Simulation summary

formula; symmetry; case; theory; remark; result; expt.
Co₂MoVP₄; P6̄m2; +1.5% strain applied along the [0001] axis; DFT (PBE); -; "DOS within ~0.2 eV of EF 0.466 states/eV per atom; strain energy 2.303 meV per atom; longitudinal stress in uniaxial tension (+) or compression (−) 3.880 GPa"; -
ordered W₀.₅Mo₀.₅Te₂; P3̄m1; (0001) biaxial strain, ε = -0.75%; rev-vdW-DF2; -; out-of-plane strain ε⊥ for the (0001) orientation 0.357 %; -
hexagonal yttrium monoaluminate; P6₃/mmc; -; DFT (PBEsol); -; calculated band gap 3.61 eV; -
GaHfP2F; P-6m2; -; PET-MAD-S 1.6 (machine-learned potential); -; lowest optical-branch frequency at the BZ center (negative for an imaginary mode) 43.58 cm-1; -
elemental iron; Fm3̄m; -; DFT (PBE); doubtful; "elastic modulus C44 240.6 GPa; ν_VRH 0.250; vL (polycrystal) 7.593 km/s; speed of sound (shear waves, polycrystal) 4.383 km/s; elastic-constant Debye temperature TD 664.8 K"; "Fe (Im-3m): Poisson's ratio = 0.291 (isotropic-solid value), longitudinal speed of sound = 5960 m/s (298 K, Armco iron); Fe (phase not stated): transverse speed of sound = 3240 m/s, or 3.24 km/s (polycrystal, 293 K, isotropic, unbounded solid), Debye temperature = 470 K (low-temperature limit, approximate)"
InScZnO₄; R3m; 8 GPa; MACE-MPA-0 (machine-learned potential); -; V/N 12.4 Å³/atom; -
Cs2TeI6; Fm-3m; -; r2SCAN meta-GGA; -; calculated band gap 1.60 eV; optical gap = 1.59 eV (UV-vis reflectance)
BiPSe₄; Cmcm; -; DFT (PBEsol); -; E_f -0.06 eV per atom; -
rock-salt hafnium(III) nitride; Fm3̄m; -; DFT (PBEsol); -; K0 294 GPa; bulk modulus = 306 GPa (rock salt, from single-crystal elastic constants)
PbHgSSe; Pmm2; -; PBE+D3; -; V/N 26.0 Å³/atom; -
SnZnSeTe; P3m1; -; DFT (PBE); -; harmonic average of the effective mass of holes over crystal directions 0.477 m_0; -
BaAlGaO₃F₂; P6̄2c; -; DFT (PBEsol); -; V/N 13.0 Å³/atom; -
In₂Ga₂AlSb₅; R3m; (0001) biaxial strain, ε = -0.75%; r2SCAN meta-GGA; -; V/N 31.2 Å³/atom; -
rock-salt carborundum; Fm3̄m; -; DFT-LDA; -; V/N 8.1 Å³/atom; SiC (24-layer polytype, R3m): volume = 10.37 Å³/atom (diffraction)
Ba₂ScNbO₆; P4/mmm; +2% strain applied along the [110] axis; r2SCAN meta-GGA; -; mean strain normal to the load axis -0.471 %; -
AlB2-type niobium diboride; P6/mmm; (0001) biaxial strain, ε = +1.2%; optB88-vdW; without LO-TO splitting; top zone-centre optical mode 716 cm-1; -
graphite (carbon); P6₃/mmc; [11̄00], [112̄0] shear strain component = +2.25%; r2SCAN+rVV10; without LO-TO splitting; top zone-centre optical mode 1617 cm-1; unstrained C (hexagonal graphite, P63/mmc): highest zone-centre phonon = 1588 cm⁻¹ (infrared spectroscopy)
zinc-blende Si₀.₅Sn₀.₅; -; -; DFT (PBEsol); -; "elastic modulus C44 47.93 GPa; ν_VRH 0.243; estimated Vickers hardness (empirical correlation) 5.791 GPa; vL (polycrystal) 4.994 km/s; speed of sound (shear waves, polycrystal) 2.911 km/s; elastic-constant Debye temperature TD 320.7 K"; -
ordered WS₁.₂₅Se₀.₇₅; Pm; -; PET-OMat-S+D3(BJ) (machine-learned potential); -; V/N 18.5 Å³/atom; -
VTaO₄; Cmc2₁; -; r2SCAN meta-GGA; -; E_f -2.76 eV per atom; -
Si₅C₇; Amm2; 1.5 GPa; rev-vdW-DF2; doubtful; DOS within ~0.4 eV of EF 0.177 states/eV per atom; -
Ca3Ag8; Im-3m; -; DFT (PBEsol); -; E_f -0.22 eV per atom; -
GeCSe₄; C2/m; -; DFT (PBEsol); -; "lattice constant a 11.61 Å; lattice parameter b 6.301 Å; crystal density 4.198 g cm⁻³; mean distance to the closest neighbouring atom 2.040 Å; cell angle beta (conventional cell) 93.37 °; minimum distance from Se to its nearest neighbors 1.828 Å"; -
dialuminum trisulfide; R3̄c; -; HSE06 hybrid DFT; -; calculated Eg^dir 3.672 eV; Al2S3 (α, P61): band gap = 4.1 eV (300 K)